{"formula": "LaZn₂Al₂", "sg": "P4/mmm", "experiment": "LaZn2Al2 (I4/mmm): volume 20.29 Å³/atom (diffraction)", "xc": "optPBE-vdW", "V/N [Å³/atom]": 20.3}
{"formula": "PtPd₂", "sg": "Cmcm", "case": "cell parameters taken from PtNi₂", "xc": "PET-OMat-S (machine-learned potential)", "lowest optical phonon frequency at Γ (imaginary shown as negative) [cm^-1]": 161.6}